Computed values

RuAl2 [I4/mmm], (101) slab, 8.8 Å thick by HSE (remark: doubtful: the k-mesh, or the interpolation on it, may be too coarse) -> work function Φ 4.24 eV
SrPtIn, (001)-oriented film, film thickness ~14 Å, plane indexed on the ordered lattice by SG4 -> work function Φ 3.49 eV
iron disilicide [P4/mmm], (110) slab, 5.7 Å thick by optB86b-vdW -> work function Φ 5.01 eV [observed: FeSi2 (Cmce): work function 4.7 eV (film, ultraviolet photoelectron spectroscopy)]
Mo5Pt4 [I4/mmm], (110) slab, 11.8 Å thick by optPBE-vdW -> work function Φ 4.75 eV
CaPd2Sn, (001)-oriented film, ca. 11 Å thick, in the ordered crystal's own setting, outermost Ca sites occupied by Mg by LDA -> work function Φ 4.21 eV
WCr [Imma], (001) slab, 12.8 Å thick by r²SCAN+rVV10 -> work function Φ 5.00 eV
TaRhP [Pnma], (010) slab, 3.7 Å thick by r²SCAN+SOC -> work function Φ 4.72 eV
Ta8Zn [I4/mmm], (110) slab, 13.6 Å thick by r²SCAN -> work function Φ 4.92 eV
Hf2ZrC3 [I4/mmm], (110) slab, 9.3 Å thick by r²SCAN+SOC -> work function Φ 3.97 eV
Co2AgAl4 [R3m], (11-20) slab, 7.0 Å thick by GGA-PBEsol -> work function Φ 4.26 eV
HfNbAg, (100)-oriented film, ~8 Å thick, outermost Ag replaced by Au by HSE -> work function Φ 3.73 eV
MgPtSn [P-62m], (10-10) slab, 10.7 Å thick by MS-PBEl -> work function Φ 4.37 eV